Computed values

Crystal	Space group	System	expt.	Theory	Remark	Result
BaN2	I4/mmm, #139	-	BaN2 (C2/c): volume = 18.39 Å³/atom (295 K, diffraction)	PET-OMAD-S (machine-learned potential)	-	volume 17.9 Å³/atom
SnZr3STe7	P3m1, #156	-3.6% equibiaxial strain in (0001)	-	HSE06	-	calculated band-gap energy 0.00 eV
MgAu2SnTe4	I-4, #82	-	-	rev-vdW-DF2	-	volume 33.2 Å³/atom
TiPdCoGa	F-43m, #216	-	-	RPA@PBEsol	doubtful: it includes the strain energy of another functional's geometry	enthalpy of formation -0.55 eV atom⁻¹